formula  symmetry  system  theory  remark  result  experiment
Na2ZrTeO6(11-20) surface  R-3, rhombohedral  slab thickness = 8.3 Å  r2SCAN  -  surface energy γ 1.5 J/m²  -
ordered In0.5Ga0.5Se  P3m1, trigonal  isolated sheet, 1 ML  HSE06@PBE  doubtful  IP 6.2 eV  -
CaAgF4(001) surface  I41/a, tetragonal  slab thickness = 10.1 Å  OFR2  doubtful: it includes the strain energy of another functional's geometry  surface energy γ 0.4 J/m²  -
Na2Li2SnO4  P-1  -  HSE06  -  photon energy at which the absorption coefficient reaches 10 μm⁻¹ 5.148 eV; reflectance (589 nm) 6.602 %; optical constant n at 589 nm 1.692; extinction coefficient at 589 nm 0.000; optical constant n at 193 nm 1.912; extinction coefficient at 193 nm 0.347  -
TiNbCo4Al2  P-4m2, tetragonal  Ta_Ti, substituted fraction x = 1/4  LDA  doubtful: it includes the strain energy of another functional's geometry  energy of substitution 0.7 eV  -
HfPtSi  Pnma, orthorhombic  Zr_Hf, substituted fraction x = 1/8  vdW-DF3-opt1  doubtful: it includes the strain energy of another functional's geometry  energy of substitution -0.2 eV  -
ScZr2Zn5  I4/mmm  (100) surface, 11.1 Å film  PBEsol  -  mean density of states in a window of roughly ±0.2 eV centred on E_F 0.769 states/eV per atom  -
ordered Mg0.25Cd0.75S  P3m1, trigonal  Be_Mg, substituted fraction x = 1/4  SevenNet-0 (machine-learned potential)  -  energy of substitution 1.6 eV  -
CsPO2H2  Pnma, orthorhombic  -  HSE06  -  a-axis lattice constant 8.710 Å; lattice parameter b 6.675 Å  a = 8.378, b = 6.627, c = 7.917 Å (298 K, diffraction, on the paper's own axes)
Pd2AuBi4  R-3m  (10-11) surface, 11.8 Å film  r2SCAN  -  average nearest-neighbour interatomic distance 2.837 Å; film thickness t from the outermost nuclear positions 10.36 Å; min. internuclear distance 2.772 Å  -
Ag6Al  R-3  -  LDA  without LO-TO splitting  highest phonon wavenumber at q = 0 (without LO–TO splitting) 217 1/cm  -
Hf3Ru4Al  R-3m  W substituting for Hf (14-fold site), 1 in 12  r²SCAN+D3(BJ)+SOC  -  mean density of states in a window of roughly ±0.4 eV centred on E_F 0.290 states/eV per atom  -